CuMnF6 (space group R-3, #148) was studied in r2SCAN+U, where its enthalpy of formation equals -2.3 eV per atom.
Ag3GaS3 (space group P21/c, #14) was studied in r²SCAN, where its enthalpy of formation equals -0.4 eV per atom.
LaZrAs (space group P4/nmm, #129) was studied in r2SCAN+rVV10, where its enthalpy of formation equals -1.2 eV per atom.
VRhH (space group P4/mmm, #123) was studied in r²SCAN, where its enthalpy of formation equals -0.3 eV per atom.
GeS (space group P42/mnm, #136) was studied in r²SCAN, where its enthalpy of formation equals -0.2 eV per atom. Experimentally, GeS (Pnma) has a formation enthalpy of -69 kJ/mol (298 K).
Within r²SCAN, Sn (space group P6/mmm) is found to have an enthalpy of formation of 0.1 eV per atom. Experiment gives Sn (grey, Fd-3m) a formation enthalpy of -2.09 kJ/mol (298 K, relative to white Sn).
SrPdAuAs2 (space group P4/nmm, #129) was studied in r²SCAN, where its enthalpy of formation equals -0.7 eV per atom.
Y3Au2Zn2Si4 (space group Immm, #71) was studied in r²SCAN, where its enthalpy of formation equals -0.7 eV per atom.
Ca2FePdN (space group P4/mmm, #123) was studied in r²SCAN, where its enthalpy of formation equals -0.7 eV per atom.
Within r²SCAN, Ti3Zn2Al2 (space group Cmmm, #65) is found to have an enthalpy of formation of -0.4 eV per atom.
CdO (space group I4/m) was studied in r²SCAN, where its enthalpy of formation equals -1.1 eV per atom. Measurements on CdO (Fm-3m) find a formation enthalpy of -258.4 kJ/mol (298 K, Kubaschewski thermochemical tables).
Within r²SCAN, Rb2HfF6 (space group P42/mnm, #136) is found to have an enthalpy of formation of -3.7 eV per atom.